Simulation summary

At the r2SCAN level, Mn3Fe6Pt2Pd (space group Pmm2) shows a N(E) within ~0.4 eV of E_F of 0.605 states/eV per atom, a spin polarization near the Fermi level of -51.56 % and a highest spin magnetic moment among all atomic sites of 3.938 μB.

At the rev-vdW-DF2 level, a (11-20) film of NiAuSnSb (about 10 Å thick (on the ordered crystal's own axes)) shows a WF of 4.70 eV.

According to PBEsol, the (110) surface plane of Ca2RuRhO6 (space group C2/m) (film thickness 11.9 Å) has a WF of 4.72 eV.

According to HSE06, hafnium on the calcium site in Ca2LaAl9 (space group R-3m) (1 out of 8) has a N(E) within ~0.4 eV of E_F of 0.367 states/eV per atom.

According to r2SCAN+D3(BJ), neutral interstitial platinum in BaPt2Al2 (space group P4/nmm) (relative to the pure elements, supercell of 30 atoms) (remark: doubtful: it includes the strain energy of another functional's geometry) has a formation enthalpy of 0.19 eV.

At the LDA+U level, the (010) surface plane of CsZnAs (space group C2/m) (film thickness 6.3 Å) shows a calculated band gap E_g of 0.71 eV.

At the OFR2 level, MgNi2AsO6 (space group R3) shows a N(E) within ~0.4 eV of E_F of 0.228 states/eV per atom, a spin polarization near the Fermi level of 99.09 % and a highest spin magnetic moment among all atomic sites of 1.351 μB.

According to vdW-DF-cx, the (001) surface plane of Ti4Pd4Zn (space group I4/mmm) (film thickness 3.8 Å) has a WF of 3.61 eV.

At the r2SCAN+SOC level, L10 CoPt (space group P4/mmm) shows a N(E) within ~0.4 eV of E_F of 0.869 states/eV per atom, a highest spin magnetic moment among all atomic sites of 2.137 μB and a max. abs. orbital moment on a single atom of 0.103 μB. When it is measured, the ordered moment is 1.7 μB (for Co, on a powder).

According to r2SCAN, Co5Pd2Ni (space group R3m) has a N(E) within ~0.4 eV of E_F of 0.953 states/eV per atom, a spin polarization near the Fermi level of -69.77 % and a highest spin magnetic moment among all atomic sites of 2.045 μB.

According to HSE06, tin on the arsenic site (next to 1 Al and 3 Ga) in Ga3Al3P4As2 (space group Pm) (1 out of 4) has a calculated largest energy gap near the Fermi level of 0.706 eV and a calculated electronic gap between occupied and empty levels of 0.000 eV.

At the BLYP level, the (010) surface plane of Co3Si (space group Cmcm) (film thickness 11.0 Å) shows a magnetization M of 0.80 Bohr magnetons per atom.

According to PBEsol, the (11-20) surface of La2PtSe (space group P63/mmc) (10.3 Å film) has a WF of 2.85 eV.

At the PBE0 level, the neutral barium vacancy in BaScAuSe3 (space group P2_1/m) (cell size N_atoms = 24) shows a calculated largest energy gap near the Fermi level of 0.526 eV and a calculated electronic gap between occupied and empty levels of 0.526 eV.

According to OFR2, tantalum on the niobium site in Nb4FeP (space group P4/mcc) (1 out of 16) (remark: doubtful: it includes the strain energy of another functional's geometry) has a substitution energy E_sub of -0.01 eV.

According to HSEsol, the (11-20) surface of TiV3C2P2 (space group P3m1) (6.1 Å film) (remark: doubtful: it includes the strain energy of another functional's geometry) has a surface energy γ of 2.95 J m-2.

At the rVV10 level, a two-dimensional crystal of GeBiTe3 (space group P-31m) (4L) shows a calculated band gap E_g of 0.19 eV.

At the HSE06 level, neutral antisite magnesium on the tin sublattice in Mg5Sn2 (space group C2/c) (28-atom simulation cell, Mg-rich chemical potentials) (remark: doubtful: it includes the strain energy of another functional's geometry) shows a formation enthalpy of 0.25 eV.

At the LDA level, the (100) surface plane of Li2BaSiTe4 (space group I-42m) (film thickness 15.0 Å) shows a VBM depth below vacuum of 5.55 eV.

According to HSE06, MgScRhPt (space group P-42m) has an atomic volume of 16.0 Å3/atom.

According to rVV10, bismuth on the tantalum site (site 3 of 4) in Ta4MoSe10 (space group Cm) (1 out of 12) has a N(E) within ~0.4 eV of E_F of 0.529 states/eV per atom.

According to PBEsol, In2AlGa5P6Sb2 (space group Cm) has an atomic volume of 23.5 Å3/atom.

At the r2SCAN level, the neutral platinum vacancy (next to 4 Ni, 4 Pt and 4 V) in V3Pt4Ni (space group Pmmm) (cell size N_atoms = 32) shows an average nearest-neighbor outward relaxation at the defect site of -0.068 Å and a max. displacement of host atoms of 0.098 Å.

At the MACE-MPA-0 (machine-learned potential) level, SrSnZnSb2 (space group Cmc2_1) shows a θ_D from the mean sound velocity of 184.8 K.